First-principles data

When a (110)-oriented tetragonal CeAg2Si2 surface in I4/mmm, #139 is calculated with r2SCAN, the work function is 3.9 eV.
We ran r2SCAN+rVV10 on Hf6NiSb2 in P-62m and found that its cell volume per atom is 20 Å3/atom.
When triclinic Y6Bi17IrO36 in P1, #1 is calculated with HSE06, the calculated minimum vertical gap between the valence and conduction bands is 2.29 eV.
When a (001)-oriented tetragonal Co2Pt3 surface in I4/mmm, #139 is calculated with r2SCAN, the surface energy per unit area is 1.6 J m-2.
We ran r2SCAN on orthorhombic CsCuS4 in P212121, #19 and found that its cell volume per atom is 27 Å3/atom. Experiment gives it a volume of 25.62 Å³/atom (diffraction).
When tetragonal Hg2TeS in I-42d, #122 is calculated with r2SCAN+rVV10, the cell volume per atom is 30 Å3/atom.
We ran a fit to the RPA's screening (on r2SCAN's bands) on MgZn4O5 in P3m1 and found that its inverse range of the dielectric screening is 1.36 Å⁻¹.
We ran RPBE on a (0001)-oriented hexagonal Ti4ZnN2 surface in P63/mmc, #194 (slab: large) and found that its E_ads(H) from RPBE is -1.283 eV.